Calculated properties

Sn2TeSeO10 in C2, no. 5 was studied in HSE, where its mean atomic volume equals 15.3 Å^3/atom. Within r²SCAN+SOC, NbPdGe in Pnma is found to have a mean atomic volume of 15.9 Å^3/atom. Within GGA-PBEsol, ordered Zr0.5Ti0.5O2 in P4/nbm, no. 125 is found to have a mean atomic volume of 10.4 Å^3/atom. BaMg2AgSi in I4mm was studied in r²SCAN+SOC, where its mean atomic volume equals 25.2 Å^3/atom. Ti4Cu5Ag7 in P-43m, no. 215 was studied in MACE-MPA-0 (machine-learned potential), where its mean atomic volume equals 15.8 Å^3/atom. orthorhombic In2W3O12 was studied in r²SCAN+D3(BJ), where its mean atomic volume equals 18.3 Å^3/atom. Experiment gives it a volume of 18.38 Å³/atom (diffraction). Within MACE-MPA-0 (machine-learned potential), Ba2Cu3AuP8 in C2, no. 5 is found to have a mean atomic volume of 21.9 Å^3/atom. Within GGA-PBEsol, ZrIrP in P-62m, no. 189 is found to have a mean atomic volume of 15.2 Å^3/atom. Within r²SCAN, Mg2Cd3Se2Te3 in Cm is found to have a mean atomic volume of 31.6 Å^3/atom. ZnInSiN3 in Cc, no. 9 was studied in r²SCAN, where its mean atomic volume equals 11.8 Å^3/atom. Ir2Al8Ge in C2/m, no. 12 was studied in SevenNet-l3i5 (machine-learned potential), where its mean atomic volume equals 15.9 Å^3/atom. Within r²SCAN+D3(BJ), stage-2 LiC12 is found to have a mean atomic volume of 8.5 Å^3/atom. Within MACE-MPA-0 (machine-learned potential), NbCo4Al5 in P4/mmm, no. 123 is found to have a mean atomic volume of 12.6 Å^3/atom. Within GGA-PBEsol, Rb2Li2Zn2Te3S in C2, no. 5 (remark: doubtful: it relaxed to a cell whose proportions differ from the given one's by over 8%) is found to have a mean atomic volume of 27.0 Å^3/atom. ZrMoO4 in Cmmm, no. 65 was studied in r²SCAN, where its mean atomic volume equals 12.2 Å^3/atom. SrCaRuCuO6 in R3, no. 146 was studied in GGA-PBEsol, where its mean atomic volume equals 11.6 Å^3/atom. Within HSE06+D3, γ-InSe in R3m, no. 160 is found to have a mean atomic volume of 30.1 Å^3/atom. Ca8RhAg2 in C2/m, no. 12 was studied in GGA-PBEsol, where its mean atomic volume equals 29.3 Å^3/atom. Within PET-OMAD-S (machine-learned potential), Pb4SnSe3Te2 in Cm, no. 8 is found to have a mean atomic volume of 29.9 Å^3/atom. Within PET-MAD-S 1.6 (machine-learned potential), tetragonal GeP is found to have a mean atomic volume of 17.9 Å^3/atom. In experiments on GeP (C2/m), the volume is 20.75 Å³/atom (90 K, diffraction). Li2S in P63/mmc, no. 194 was studied in PET-OMat-S (machine-learned potential), where its mean atomic volume equals 15.7 Å^3/atom. In the lab, Li2S (Fm-3m) shows a volume of 15.62 Å³/atom (diffraction). Within WC, CaHgI2 in R-3m (remark: doubtful: it relaxed to a cell whose proportions differ from the given one's by over 8%) is found to have a mean atomic volume of 37.2 Å^3/atom. Within GGA-PBEsol, Pd4AuIn3 in P4/mmm, no. 123 is found to have a mean atomic volume of 16.8 Å^3/atom. Within MACE-MPA-0 (machine-learned potential), BaSnCuSe3 in P21/m, no. 11 is found to have a mean atomic volume of 28.4 Å^3/atom.